First-principles data

Formula & Symmetry & System & Theory & Cell volume per atom [Å³/atom] & experiment \\
\hline
rhombohedral SnGe$_{12}$Si & No. 160 & - & r2SCAN & 23.4 & - \\
trigonal In$_{4}$Ga$_{2}$Se$_{5}$S & No. 156 & 2 GPa & r2SCAN+D3(BJ) & 25.7 & - \\
orthorhombic HfScRu & No. 47 & -0.75% uniaxial strain parallel to [010] & PBEsol & 18.1 & - \\
tetragonal Pb$_{2}$Sn$_{2}$STe$_{3}$ & No. 99 & - & LAK & 35.7 & - \\
trigonal Ga$_{2}$B$_{2}$NP$_{3}$ & No. 156 & - & PBEsol & 14.0 & - \\
rhombohedral MgIn$_{2}$S$_{4}$ & No. 166 & - & r2SCAN+rVV10 & 23.6 & MgIn2S4 (Fd-3m): volume 21.80 Å³/atom (diffraction) \\
orthorhombic TiTa$_{2}$NbO$_{8}$ & No. 21 & - & PBEsol & 11.6 & - \\
Ir7Sn & Fm-3m & - & PET-OMAD-S (machine-learned potential) & 14.6 & - \\
tetragonal TaCu$_{2}$ & No. 139 & - & EAM (force field) & 13.4 & - \\
Ruddlesden-Popper Sr$_{2}$FeO$_{4}$ & - & parallel spins & PBEsol & 12.7 & - \\
C4H12Cl2CuN20 & P4nc & - & HSE06+D3(BJ) & 10.1 & volume 10.27 Å³/atom (294 K, diffraction) \\
tetragonal MgCoPb & No. 129 & - & HSE06 & 18.7 & - \\